Calculated properties

Be2GeTiP4 in I-4 was studied in PBEsol (remark: doubtful), where its hole mass (harmonic mean over directions) equals 1.659 m_e.
Within r2SCAN+D3(BJ)-ATM, NaKPH in P3m1 is found to have a lowest optical phonon at the zone centre (negative if imaginary) of 86.61 cm⁻¹, a mean electronic relative permittivity of 4.254 and a long-wavelength refractive index (mean over directions) of 2.062.
double perovskite ScNaCs2Br6 was studied in DD-r2SCANH, where its calculated band gap equals 6.20 eV.
Within r2SCAN, Cd4SSe3 in Pmn21 (at 3 GPa) is found to have a calculated smallest direct gap of 1.339 eV.
YCoSn2 in Cmcm was studied in MACE-MPA-0 (machine-learned potential), where its shear modulus (Hill average) equals 40.07 GPa, its Young's modulus (Hill average) equals 104.7 GPa, its Poisson's ratio (Hill average) equals 0.307, its longitudinal speed of sound in a polycrystal equals 4.325 km/s, its transverse speed of sound in a polycrystal equals 2.284 km/s and its elastic Debye temperature equals 276.3 K.
Ga4SSe3Te2 in R3m was studied in vdW-DF, where its density of states within about 0.2 eV of the Fermi level equals 0.264 states/eV per atom.
Within PET-OMat-S (machine-learned potential), rutile SnO2 in P42/mnm (pressure: 10 GPa) is found to have a mean lattice thermal conductivity at 300 K of 36.60 W/(m K), a lattice thermal conductivity across the c axis at 300 K of 31.41 W/(m K), a lattice thermal conductivity along the c axis at 300 K of 46.97 W/(m K) and a mean lattice thermal conductivity at 300 K with a single isotope of each element of 38.48 W/(m K). Experimentally, SnO2 (P42/mnm) at ambient pressure has a thermal conductivity of 30.3 W/(m K) (ceramic, 311 K, 98% SnO2, bulk density 6.62 g/cm3) and a thermal conductivity of 98 W/(m K) (along c, 300 K). Experimentally, SnO2 (rutile, P42/mnm) at ambient pressure has a thermal conductivity of 55 W/(m K) (in the basal plane).
Within PET-MAD-S 1.6 (machine-learned potential), AlSiO3 in P-31m is found to have a shear modulus (Hill average) of 91.88 GPa, a Young's modulus (Hill average) of 231.6 GPa, an elastic constant C11 of 372.8 GPa, an elastic constant C12 of 97.47 GPa, an elastic constant C13 of 71.41 GPa and an elastic constant C33 of 254.6 GPa.
Within rSCAN, Ti4SiC2Sb in P-6m2 is found to have a calculated band gap of 0.00 eV.
Within HSE06, Pb4Se3Te in Pmmm is found to have a calculated smallest direct gap of 0.619 eV.
Cs3Au3P2 in R-3m (+2.25% uniaxial strain along [11-20]) was studied in HSE06 (remark: without LO-TO splitting), where its highest zone-center phonon equals 299 cm-1.
NiCoFe4B4 in C2/m was studied in PBEsol+DMFT, where its largest lasting moment of a d shell in the paramagnet equals 1.190 μB, its largest instantaneous moment of a d shell equals 1.985 μB and its mass enhancement of the quasiparticles equals 3.402.
GaPdRuZr in F-43m was studied in r2SCAN, where its density of states within about 0.2 eV of the Fermi level equals 0.655 states/eV per atom, its mean Fermi velocity equals 4.011 10⁵ m/s, its Drude plasma energy (mean over directions) equals 4.480 eV and its resistivity times mean free path, ρλ (mean over directions) equals 10.70 10⁻¹⁶ Ω m².
Within r2SCAN, NiPdGe in P4/nmm (ε_[001] = +0.5%, uniaxial) is found to have a lattice constant a of 3.603 Å, a lattice constant c of 6.245 Å, a density of 9.738 g/cm³, a mean distance to the nearest neighbour of 2.396 Å, a shortest distance from Ni to its first shell of neighbours of 2.360 Å and a longest distance from Ni to its first shell of neighbours of 2.548 Å. Measurements on unstrained NiPdGe (PbFCl type, P4/nmm) find a = 3.595, c = 6.272 Å (X-ray diffraction) and a density of 9.74 g/cm³ (X-ray density, X-ray diffraction).
Ti4Fe in I4/m (at 12 GPa) was studied in r2SCAN-L, where its density of states within about 0.2 eV of the Fermi level equals 1.193 states/eV per atom.
Pb2K2Se3 in C2/m was studied in r2SCAN, where its mean distance from the K site to its 6 nearest neighbours equals 3.520 Å.
Within r2SCAN, Cd3HgSTe3 in Pm is found to have a volume of 32.7 Å³/atom.
GaIn4As3Sb2 in R3m ((11-20) biaxial strain, ε = +0.5%) was studied in r2SCAN+rVV10, where its calculated band gap equals 0.00 eV.
ZnHgBe2Se4 in Cm (+5.4% shear, axes [100] and [010]) was studied in r2SCAN, where its static dielectric constant equals 11.3.
Within PBEsol, BiNaOTe in P4/nmm is found to have a shear modulus (Hill average) of 22.64 GPa, a Young's modulus (Hill average) of 59.90 GPa, an elastic constant C11 of 92.64 GPa, an elastic constant C12 of 48.26 GPa and an elastic constant C13 of 36.33 GPa.
NiPdSi2 in Pmn21 was studied in r2SCAN, where its formation energy equals -0.44 eV/atom.
chalcopyrite ZnGeP2 in I-42d (+1% biaxial strain in the (110) plane) was studied in HSE06, where its volume equals 20.4 Å³/atom. Experiment gives unstrained ZnGeP2 (I-42d) a volume of 20.05 Å³/atom (diffraction).
Within rMGGAC, Li3TaSe4 in P-43m is found to have a hole mass (harmonic mean over directions) of 1.770 m_e.
Ag3SiF7 in Cm (+4.5% biaxial strain in the (100) plane) was studied in PBEsol, where its lowest optical phonon at the zone centre (negative if imaginary) equals 32.23 cm⁻¹.
Within HSE06, chalcopyrite ZnGeAs2 in I-42d is found to have a volume of 22.8 Å³/atom. Experiment gives it a volume of 22.40 Å³/atom (diffraction).
Within PBEsol, PdAs2 in Pnnm is found to have a density of states within about 0.2 eV of the Fermi level of 0.320 states/eV per atom, a shear modulus (Hill average) of 46.74 GPa, a Young's modulus (Hill average) of 124.5 GPa, a Drude plasma energy (mean over directions) of 3.570 eV, a resistivity times mean free path, ρλ (mean over directions) of 23.42 10⁻¹⁶ Ω m² and a Poisson's ratio (Hill average) of 0.332.
AlIn3SbN3 in Pmm2 was studied in r2SCAN, where its lowest optical phonon at the zone centre (negative if imaginary) equals 73.20 cm⁻¹.
Within HSE06, Mg4CuAl in I422 is found to have a density of states within about 0.4 eV of the Fermi level of 0.324 states/eV per atom and a highest zone-centre vibration of the computed cell of 309.6 cm⁻¹.
Within TM, Ti4Se5 in I4/m is found to have a density of states within about 0.2 eV of the Fermi level of 0.795 states/eV per atom.
NaBC in P63/mmc ((0001) biaxial strain, ε = -1.5%) was studied in r2SCAN (remark: doubtful), where its static dielectric constant equals 10.4.
Sn2ZnHgSb4 in I-4 was studied in PET-OMat-S (machine-learned potential), where its shear modulus (Hill average) equals 15.67 GPa, its Young's modulus (Hill average) equals 41.08 GPa, its elastic constant C11 equals 47.31 GPa, its elastic constant C12 equals 30.25 GPa, its elastic constant C13 equals 30.24 GPa and its elastic constant C33 equals 49.11 GPa.
Within optPBE-vdW, GaIn2Sc3N6 in P3m1 (+1.12% shear, axes [1-100] and [0001]) is found to have an energy relative to the unstrained cell of 0.278 meV/atom and a shear stress of 0.528 GPa.